Simulation summary

## Bi4P4TeS5 in P2/m
AM05 results
V/N: 25 Å^3/atom

## L12 Au3Pd
DFT (r2SCAN) results
V/N: 17 Å^3/atom

## Pd5CoI2 in I4/mmm
rVV10 results
V/N: 21 Å^3/atom

## ordered InAs0.5P0.5 in P3m1
SevenNet-0 (machine-learned potential) results
V/N: 28 Å^3/atom

## SiS2O6 in P2_1/c
DFT (r2SCAN) results
V/N: 12 Å^3/atom

## petříčekite (CuSe2)
MACE-MPA-0 (machine-learned potential) results
remark: doubtful: it relaxed to a cell whose proportions differ from the given one's by over 8%
V/N: 21 Å^3/atom
observed: volume = 19.43 Å³/atom (diffraction)

## Y3In3AlGaN8 in Cm
SevenNet-0+D3(BJ) (machine-learned potential) results
V/N: 12 Å^3/atom

## NbTaNa2S6 in R3
MACE-MPA-0 (machine-learned potential) results
V/N: 22 Å^3/atom

## ordered Hf0.75Ti0.25N in Pm-3m
DFT (LDA) results
V/N: 11 Å^3/atom

## YRe2SiC in Cmcm
DFT (PBEsol) results
V/N: 15 Å^3/atom

## epsilon-FeSi in P213
PET-MAD-S 1.6 (machine-learned potential) results
V/N: 11 Å^3/atom

## GeSiCSn in R3m
PET-OMAD-S (machine-learned potential) results
V/N: 18 Å^3/atom

## As2Se3 in R-3m
PBE+D3 results
V/N: 23 Å^3/atom
observed: As2Se3 (P21/c): volume = 25.62 Å³/atom (diffraction)

## Mg2Na2SbAs in Pmma
PET-MAD-S 1.6 (machine-learned potential) results
V/N: 25 Å^3/atom

## ordered PbS0.6Se0.4 in R-3m
PET-OMAD-S (machine-learned potential) results
V/N: 27 Å^3/atom

## Pd2Ni2Ir4Ge3Si5 in Pm
DFT (PBEsol) results
V/N: 14 Å^3/atom

## δ-AuSn in P63/mmc
PET-MAD-S 1.6 (machine-learned potential) results
V/N: 23 Å^3/atom
observed: volume = 22.35 Å³/atom (diffraction)

## HgCd2STe2 in Imm2
DFT (PBEsol) results
V/N: 31 Å^3/atom

## Al2NiCo in Pmm2
PET-OMat-S (machine-learned potential) results
V/N: 12 Å^3/atom

## Bi2O2Se in Fmmm
DFT (PBE) results
V/N: 20 Å^3/atom
observed: Bi2O2Se (I4/mmm): volume = 18.49 Å³/atom (diffraction)

## Cu4Pt in Immm
DFT (PBEsol) results
V/N: 12 Å^3/atom

## In3AlP4 in Cm
DFT (PBEsol) results
V/N: 24 Å^3/atom

## Ga5Al3Te2Se3S3 in P3m1
PBE+D3(BJ) results
V/N: 25 Å^3/atom

## BiSbSe2Te in P2/m
PBE+D3(BJ) results
V/N: 29 Å^3/atom

## Sc4YN5 in C2/m
DFT (PBEsol) results
V/N: 12 Å^3/atom

## BiAgCs2 in Cmcm
PET-OMat-S (machine-learned potential) results
V/N: 46 Å^3/atom

## In4AlAs5 in I-4
DFT (PBE) results
V/N: 28 Å^3/atom

## VTaZrHfTe8 in P2/m
PBE+D3(BJ) results
V/N: 27 Å^3/atom

## Ni2Ge in P63/mmc
PET-OMAD-S (machine-learned potential) results
V/N: 11 Å^3/atom

## Sb4Se3Te3 in C2/m
SevenNet-l3i5+D3(BJ) (machine-learned potential) results
V/N: 29 Å^3/atom

## ordered Sn0.5Si0.5 in Imm2
DFT (PBE) results
V/N: 28 Å^3/atom

## face-centered cubic Al
DFT (PBEsol) results
V/N: 16 Å^3/atom
observed: volume = 16.60 Å³/atom (diffraction)